DFT results

GGA-PBE run on Al₄ZnMgO₈ (#216), (001) in-plane biaxial strain of +2.25% finished: hole effective mass (harmonic mean over directions) = 1.196 mₑ, strain energy = 7.218 meV/atom, mean biaxial stress (tension positive) = 5.316 GPa
GGA-PBEsol run on hcp Sc (P63/mmc), +0.75% biaxial strain in the (10-10) plane (remark: without LO-TO splitting) finished: ω_max(Γ) = 228 1/cm [experiment: unstrained Sc (P63/mmc): highest zone-centre phonon = 230.5 cm⁻¹ (inelastic neutron scattering)]
MACE-MPA-0+D3(BJ) (machine-learned potential) run on GaY₃O₆ (#146) finished: bulk modulus K = 147 GPa
DFT-LDA run on ReNbS₄ (#187) finished: mean atomic volume = 17.2 Å3/atom
GGA-PBEsol run on CsRbF2 (P4/mmm) finished: ρ = 5.006 g cm⁻³, average distance from each atom to its closest neighbor = 3.023 Å, lattice parameter a = 4.927 Å, unit-cell parameter c = 3.503 Å, average distance from the F site to its 8 nearest neighbors = 3.023 Å
GGA-PBE run on K2TaNbO6 (Pm) (remark: doubtful: it includes the strain energy of another functional's geometry) finished: E_f = -2.59 eV atom⁻¹
GGA-PBEsol run on ordered Ge₀.₂₅Si₀.₇₅O₂ (#12), under biaxial strain of +2.4% in the (001) plane, other dimensions fixed finished: electron band mass = 0.37 mₑ
PBE+D3(BJ) run on VGaS₂Se₂ (#10), under +3.6% shear between [010] and [100] finished: calculated VBM–CBM gap = 0.00 eV
GGA-PBE run on Sn₄CoMn (#97), under biaxial strain of +2.25% in the (110) plane, other dimensions fixed (remark: doubtful) finished: average distance from each atom to its closest neighbor = 2.813 Å, shortest Mn–neighbor distance in the first coordination shell = 2.747 Å, longest Mn–neighbour distance in the first coordination sphere = 2.864 Å
LDA (VWN) run on InS (P63/mmc) finished: hole effective mass (harmonic mean over directions) = 0.189 mₑ
r²SCAN run on AlB2-type VB2 (P6/mmm) finished: DOS within ~0.2 eV of EF = 0.379 states/eV per atom, mean Fermi speed = 5.138 10⁵ m/s
SevenNet-l3i5 (machine-learned potential) run on PbInNa₂ (#216) finished: frequency of the lowest Γ-point optical mode (negative values denote imaginary frequencies) = 54.04 1/cm
GGA-PBEsol run on HfZrSn2Se8 (C2), -1% biaxial strain in the (010) plane finished: longest Sn–neighbour distance in the first coordination sphere = 2.555 Å, strain component in the direction normal to (010) = 1.048 %
DFT-LDA run on WSnSe4 (P-6m2) (remark: doubtful: it includes the strain energy of another functional's geometry) finished: E_f = -0.22 eV atom⁻¹
rSCAN run on TiCo2Ta (P4/mmm) (remark: not the ground state) finished: DOS within ~0.2 eV of EF = 0.813 states/eV per atom, mean Fermi speed = 2.828 10⁵ m/s, spin polarization ratio near the Fermi energy = 77.78 %, maximum local spin moment = 1.467 Bohr magnetons
GGA-PBEsol run on wurtzite InP (P63mc) (remark: doubtful) finished: εs = 14.2 [experiment: InP (cubic, F-43m): static permittivity = 12.35 (constant stress)]
rev-vdW-DF2 run on MoSSe (#164) finished: frequency of the lowest Γ-point optical mode (negative values denote imaginary frequencies) = 26.55 1/cm
PBE+D4 run on Al₃GaInP₅ (#44), (010) in-plane biaxial strain of +1.2% finished: mean atomic volume = 21.6 Å3/atom
PET-OMAD-S (machine-learned potential) run on Mo₂WTa₂ (#69), -0.8% uniaxial deformation along [001] finished: strain energy = 0.613 meV/atom, uniaxial stress σ (positive in tension) = -1.550 GPa
PBE+D3(BJ) run on ZrWS₄ (#187) finished: bulk modulus K = 54 GPa
r²SCAN run on CsAuAgCl3 (Ama2) finished: calculated minimum vertical band gap = 2.366 eV
GGA-PBE run on GeSb₂Se₄ (#160) (remark: doubtful: it includes the strain energy of another functional's geometry) finished: E_f = -0.23 eV atom⁻¹
GGA-PBEsol run on NbTaO₅ (#31), +3% axial strain along [001] at fixed cross-section finished: strain energy = 11.73 meV/atom, uniaxial stress σ (positive in tension) = 9.166 GPa
GGA-PBEsol run on GeTi₂O₆ (#5) (remark: doubtful: it includes the strain energy of another functional's geometry) finished: E_f = -2.59 eV atom⁻¹
r²SCAN run on NbTi₃ZrN₅ (#107) finished: ρ = 6.361 g cm⁻³, average distance from each atom to its closest neighbor = 2.120 Å, lattice parameter a = 3.086 Å, unit-cell parameter c = 21.81 Å, average distance from the Zr site to its 6 nearest neighbors = 2.197 Å
SevenNet-l3i5 (machine-learned potential) run on NbTaHfC₃ (#107) finished: bulk modulus K = 279 GPa
HSE06@PBE run on α-quartz silica, (0001) in-plane biaxial strain of -2.4% finished: calculated minimum vertical band gap = 8.065 eV [experiment: unstrained SiO2 (P42/mnm): optical gap = 8.75 eV (single crystal, 290 K, optical absorption threshold)]
r²SCAN run on B2 nickel monoaluminide finished: DOS within ~0.2 eV of EF = 0.400 states/eV per atom, mean Fermi speed = 7.555 10⁵ m/s
DFT-LDA run on ordered MoS₁.₅Se₀.₅ (#156), +1.2% uniaxial deformation along [112̄0] finished: calculated VBM–CBM gap = 0.64 eV [experiment: MoS1.5Se0.5 (alloy, P63/mmc): optical gap = 1.79 eV (1 layer, photoluminescence)]
HSE06+D3(BJ) run on chalcostibite-type copper antimony diselenide, (010) in-plane biaxial strain of -3% finished: calculated minimum vertical band gap = 1.175 eV
PET-OMAD-S (machine-learned potential) run on In₂AuCu₂ (#156) finished: mean atomic volume = 17.5 Å3/atom
GGA-PBE run on NiAs-type chromium antimonide, +2% uniaxial deformation along [112̄0] finished: magnetic moment per atom = 1.42 μB per atom